SnSe, sheet, biaxial in-plane strain ε = -1% / PBE / CBM effective mass 0.12 m_0
NaBiF6 [R-3] / PBEsol / E_f -2.2 eV per atom
TaMoN2 [P-6m2] / LDA / volume per atom 10 Å^3/atom
TiTaCoAl3 [Amm2] / r²SCAN / near-Fermi-level density of states (DOS, window half-width ≈ 0.2 eV) 0.502 states/eV per atom / spin polarisation near the Fermi level -29.69 % / highest spin magnetic moment among all atomic sites 1.550 μ_B
Cu2GeO2 [C2/c] / PBE (remark: doubtful) / harmonic mean of the directional hole effective masses 1.428 m_0
InGaAl4Sb6 [P3m1] / PBEsol (remark: doubtful: the gap is so narrow that the bands may be inverted) / CBM effective mass 0.05 m_0
ordered GaTe0.25Se0.75 [P3m1], (0001) in-plane biaxial strain of +1%, no out-of-plane cell relaxation / r2SCAN+rVV10 / theoretical minimum direct energy gap 0.652 eV
ordered GaAs0.5Sb0.5 [Pmn21] / PET-OMat-S (machine-learned potential) (remark: without LO-TO splitting) / highest optical phonon frequency at Γ 243 1/cm
Ba2TiVS6 [P-3m1] / LDA / unit-cell edge length a 6.575 Å / lattice parameter c 5.507 Å / crystallographic density D_x 4.557 g/cm^3 / mean distance to the closest neighbouring atom 2.535 Å / distance from titanium to the closest atom in its first coordination shell 2.387 Å / largest Ti–ligand distance in the first coordination shell 2.387 Å
BaCuSnO4 [I4mm], at p = 8 GPa / PBE / volume per atom 13 Å^3/atom
BeZnO2 [Pmn21] / mBJ / theoretical VBM–CBM gap 4.1 eV
ordered Ge0.5Sn0.5TiS3 [P4/mmm] / PBEsol / E_f -0.6 eV per atom
WSe3 [P4/nmm] / PBE (remark: doubtful) / volume per atom 38 Å^3/atom
zinc-blende CdS [F-43m], -3% biaxial strain in the (001) plane, other dimensions held / PBEsol / mean distance to the closest neighbouring atom 2.469 Å / distance from sulfur to the closest atom in its first coordination shell 2.469 Å / largest S–ligand distance in the first coordination shell 2.469 Å
MnCoIn [F-43m] / MACE-MPA-0 (machine-learned potential) / C11 47.75 GPa / C12 93.86 GPa / C44 -48.41 GPa
TaP [P-6m2], on the lattice of MoP / vdW-DF-C09 / near-Fermi-level density of states (DOS, window half-width ≈ 0.2 eV) 0.160 states/eV per atom
GaAl2 [P-3m1], +3% uniaxial strain along [0001], other dimensions held / PBE / mean distance to the closest neighbouring atom 2.892 Å / distance from gallium to the closest atom in its first coordination shell 2.892 Å / largest Ga–ligand distance in the first coordination shell 2.969 Å
FeCo2 [P-6m2], under biaxial strain of -2.4% in the (0001) plane / PET-OMat-S (machine-learned potential) / E_strain 29.92 meV atom⁻¹ / avg. in-plane stress (+ = tension) -20.16 GPa
InAl2P3 [P3m1], (0001) in-plane biaxial strain of -3.6%, no out-of-plane cell relaxation / GW (G0W0@PBE) / theoretical minimum direct energy gap 2.855 eV
CaF2-type NiSi2 / LDA / volume per atom 13 Å^3/atom [measured: volume 13.17 Å³/atom (diffraction)]
hcp Cd [P63/mmc], uniaxial strain ∥ [11-20]: +2.25% / LDA / near-Fermi-level density of states (DOS, window half-width ≈ 0.2 eV) 0.298 states/eV per atom / Fermi velocity averaged over the Fermi surface 12.04 10⁵ m/s
NbCoNiSi2 [I-4m2] / PBEsol / near-Fermi-level density of states (DOS, window half-width ≈ 0.2 eV) 0.666 states/eV per atom / spin polarisation near the Fermi level 13.24 % / highest spin magnetic moment among all atomic sites 0.156 μ_B
In2AlP2Sb [Imm2], -3% biaxial strain in the (001) plane / WC / E_strain 13.68 meV atom⁻¹ / avg. in-plane stress (+ = tension) -2.821 GPa
Pb2AlBiO6 [Fm-3m] / SevenNet-l3i5 (machine-learned potential) / E_f -1.4 eV per atom
K3TaNb2O9 [Cm], +3% biaxial strain in the (001) plane, other dimensions held / PBE / theoretical minimum direct energy gap 2.666 eV
L12 Au3Cu / optB88-vdW (remark: doubtful) / near-Fermi-level density of states (DOS, window half-width ≈ 0.2 eV) 0.263 states/eV per atom
Sr4VRe2O12 [R-3] / PBE+U / unit-cell edge length a 5.606 Å / lattice parameter c 27.13 Å
Ge2SbGaTe5 [P3m1] / r2SCAN+rVV10 (remark: doubtful: it includes the strain energy of another functional's geometry) / E_f -0.1 eV per atom
FeZnAsCl [Cm] / PBE (remark: doubtful) / near-Fermi-level density of states (DOS, window half-width ≈ 0.4 eV) 0.721 states/eV per atom
WPt2O6, sheet / PBEsol / near-Fermi-level density of states (DOS, window half-width ≈ 0.2 eV) 0.835 states/eV per atom
SrCaGaTaO6 [I-4], under biaxial strain of +3.6% in the (001) plane / MACE-MPA-0 (machine-learned potential) / E_strain 20.59 meV atom⁻¹ / avg. in-plane stress (+ = tension) 6.978 GPa
LiBaLaTeO6 [F-43m], at p = 16 GPa / mBJ (remark: doubtful) / harmonic mean of the directional hole effective masses 1.488 m_0